Computed values

r2SCAN meta-GGA run on Mg2N3Ta (space group Fddd, #70) finished: calculated bandgap energy = 1.6 eV
HSE06 hybrid DFT run on ordered Ge0.0625Si0.9375C (space group Pm, #6) finished: calculated bandgap energy = 3.0 eV
HSE06 hybrid DFT run on MoO3-II (space group P21/m, #11) finished: calculated bandgap energy = 3.3 eV; vs expt.: MoO3 (Pnma): band gap 2.9 eV
r2SCAN meta-GGA run on Nb6O16Sr (space group Amm2, #38) finished: calculated bandgap energy = 2.2 eV
an optimally tuned hybrid with spin-orbit coupling run on O4PbSr3 (space group Fmm2, #42) finished: calculated bandgap energy = 3.3 eV
r2SCAN+rVV10 run on Ag2MoO4 (space group Pnma, #62) finished: calculated bandgap energy = 1.9 eV; vs expt.: Ag2MoO4 (Fd-3m): optical gap 3.38 eV (the highest of five samples, the lowest being 3.30 eV, at an unstated temperature, by diffuse reflectance, on a powder)
HSE06 hybrid DFT run on MoFeSi (space group F-43m) finished: calculated bandgap energy = 0.3 eV
HSE06 hybrid DFT run on AgScSCl2 (space group P21/m) finished: calculated bandgap energy = 3.0 eV
HSE06 hybrid DFT run on CaGa3NdO7 (space group P21, #4) (remark: 4f levels left out) finished: calculated bandgap energy = 4.9 eV
DD-r2SCANH with spin-orbit coupling run on I6PbSn (space group P-3m1, #164) finished: calculated bandgap energy = 2.5 eV
r2SCAN+rVV10 run on BeSb2Si (space group I-42d, #122) finished: calculated bandgap energy = 0.6 eV
HSE06 hybrid DFT run on Al2(NH)(NH2)N (space group P21) finished: calculated bandgap energy = 4.9 eV